Formula; Space group; Case; Functional; Remark; Result; observed
Ir1 Ni1 Zr1; Imma, no. 74; -; LDA; doubtful: it includes the strain energy of another functional's geometry; enthalpy of formation -0.64 eV per atom; -
strontium trisulfide (SrS3); -; (100)-oriented film, roughly 13 angstroms thick; sX-LDA; -; calculated band gap 1.91 eV; -
antiferroelectric potassium cyanide(001) surface; -; 5.3 Å slab; PBEsol+D3(BJ); -; IP 6.30 eV; -
In2Te; Cmcm; (100) surface, 6.5 Å film; r²SCAN; -; density of electronic states g(E) within roughly 0.2 eV on either side of the Fermi level 0.326 states/eV per atom; -
Cr3Pd7; C2/m; (100) surface, 13.5 Å film; r²SCAN+rVV10; not the ground state; magnetization M 1.10 μB/atom; -
Sn1 V1(110) surface; I4/mmm, no. 139; 9.0 Å slab; r²SCAN; -; density of electronic states g(E) within roughly 0.2 eV on either side of the Fermi level 0.954 states/eV per atom; -
Al5 Ti4(110) surface; I4/mmm, no. 139; 12.2 Å slab; HISS; -; WF 4.40 eV; -
baddeleyite (zirconium(IV) oxide); -; Mg incorporated on the Zr sublattice, 1-in-8 replacement; r²SCAN; -; "calculated largest Eg near the Fermi energy 3.353 eV; calculated energy gap between occupied and unoccupied states 0.718 eV"; undoped ZrO2 (P21/c): band gap = 5.5 eV
B1 Ga1 N1 P1; -; neutral N vacancy in a sheet, 32-atom supercell; PBEsol+D3; doubtful; IP 4.02 eV; -
Mn2 Zn1 Zr3(101) surface; P4/mmm, no. 123; 6.0 Å slab; PET-OMat-S (machine-learned potential); -; specific surface energy 1.72 J m-2; -
Ba1 N1 O1 Y1; Pca2_1, no. 29; -; PBEsol; -; calculated smallest direct gap 1.929 eV; -
NP-LaPdSn(001) surface; -; 4.0 Å slab; PBEsol; -; calculated band gap 0.00 eV; -
Hf2 La1 Pd9; P4/mmm, no. 123; neutral Pd vacancy (site 3 of 4), 24 atoms per supercell, pure elements as reference; HSE06; doubtful: it includes the strain energy of another functional's geometry; ΔEf 2.62 eV; -
UNCl; P4/nmm; -; PBEsol+U+SOC; doubtful; density of electronic states g(E) within roughly 0.4 eV on either side of the Fermi level 0.011 states/eV per atom; -
Co2AlSi2; P-3m1; (10-10) surface, 13.5 Å film; r²SCAN; -; specific surface energy 2.46 J m-2; -
Al3 Ni7; C2/m, no. 12; -; MACE-MPA-0 (machine-learned potential); -; enthalpy of formation -0.48 eV per atom; -